First-principles data

compound & space group & system & theory & remark & result & experimental value \\
\hline
In$_{5}$N$_{2}$AsSb$_{2}$ & R3m & - & HISS & - & density of electronic states g(E) within roughly 0.2 eV on either side of the Fermi level 0.126 states/eV per atom & - \\
ordered Ga$_{0.75}$Al$_{0.25}$As$_{0.25}$Sb$_{0.75}$ & P3m1 & ε_[11-20] = -2%, uniaxial & r2SCAN+SOC & - & density of electronic states g(E) within roughly 0.2 eV on either side of the Fermi level 0.019 states/eV per atom; strain energy E$_{s}$ 3.277 meV per atom; uniaxial stress (tension positive) -1.936 GPa & - \\
Pd$_{3}$Pt & P-6m2 & - & PBEsol & - & density of electronic states g(E) within roughly 0.2 eV on either side of the Fermi level 2.028 states/eV per atom; average v$_{F}$ 2.569 10⁵ m/s; direction-averaged Drude plasma frequency 5.888 eV; in-plane Drude plasma frequency 6.526 eV; ħω_p,c 4.343 eV; orientation-averaged ρλ product 4.854 10⁻¹⁶ Ω m² & - \\
CeAu2Si2 & I4/mmm & - & PBEsol & - & density of electronic states g(E) within roughly 0.2 eV on either side of the Fermi level 1.674 states/eV per atom; spin polarisation in the vicinity of the Fermi level 71.65 %; maximum local spin moment 0.550 μ_B & ordered moment = 1.29 μB (for Ce, 5 K, ordered moment of the A-type antiferromagnet) \\
Cd$_{2}$Ba & P6/mmm & - & MS-B86bl & doubtful: it relaxed to a cell whose proportions differ from the given one's by over 8% & density of electronic states g(E) within roughly 0.2 eV on either side of the Fermi level 0.880 states/eV per atom; average v$_{F}$ 4.621 10⁵ m/s & - \\
AgGeSeS2 & C2/m & +3% biaxial strain in the (001) plane, other dimensions held & v2-sregTM & - & density of electronic states g(E) within roughly 0.2 eV on either side of the Fermi level 0.648 states/eV per atom & - \\
HfTe$_{2}$ & R-3m & - & LDA+SOC & - & density of electronic states g(E) within roughly 0.2 eV on either side of the Fermi level 0.300 states/eV per atom & - \\
PbSi$_{4}$C & Imm2 & ε_[010] = -2.4%, uniaxial & LDA & - & density of electronic states g(E) within roughly 0.2 eV on either side of the Fermi level 0.280 states/eV per atom; strain energy E$_{s}$ 4.410 meV per atom; uniaxial stress (tension positive) -3.105 GPa & - \\